Formula & Space group & Case & Functional & Computed energy gap [eV] & experimental value \\
\hline
Au1 I1 Rb2 & Fm$\bar{3}$m & - & ωB97X & 7.25 & - \\
ordered Na$_{0.5}$Li$_{0.5}$BeSb & P$\bar{3}$m1 & - & evGW0@r2SCAN & 1.59 & - \\
C1 Se2 & Cmce & under 1.5 GPa pressure & rVV10 & 1.27 & - \\
Be2 Mg1 S2 Se1 & Cc & [001] axis strained uniaxially by -2.4% & SG4 & 2.38 & - \\
S1 Sb2 Se1 Te1 & P2$_1$/m & +3% equibiaxial strain in (010), other strain components zero & evGW@r2SCAN & 0.72 & - \\
Hf3TiRh4Sb4 & P-43m & - & HSE06 & 1.50 & - \\
As1 Nb1 P1 & C2/m & sheared by +2.4% between the [001] and [010] axes & HSE06 & 0.00 & - \\
Cu2 I4 Zn1 & I$\bar{4}$2m & - & evGW@r2SCAN & 3.47 & Cu2 I4 Zn1 (I-42m): band gap = 3.1 eV (film, optical absorption) \\
Cd1 O3 Sn1 & Cmcm & constrained to the SrSnO$_3$ lattice & HISS & 2.88 & unstrained Cd1 O3 Sn1 (perovskite): band gap = 3.0 eV \\
In1 Si1 Te3 & P$\bar{3}$1m & [1$\bar{1}$00] axis strained uniaxially by -1.6% & HSE06+D3 & 1.01 & - \\
B27 TiSi & - & -0.8% equibiaxial strain in (100) & WC & 0.00 & unstrained TiSi (Pnma): band gap = 0 eV (metallic, no gap) \\
Ag1 Cd1 Y2 & Fm$\bar{3}$m & - & AM05 & 0.00 & - \\
Mg2CdZnO4 & P-4m2 & - & WC & 1.31 & - \\
rhombohedral KNbO$_3$ & - & +2% equibiaxial strain in (0001), other strain components zero & LDA & 2.51 & - \\
ordered Rb$_{0.2}$Cs$_{0.2}$K$_{0.6}$F & Cm & - & GW (G0W0 from PBE) & 8.98 & - \\
Al1 Ni2 Pd1 & P4/mmm & under 5 GPa pressure & LDA & 0.00 & - \\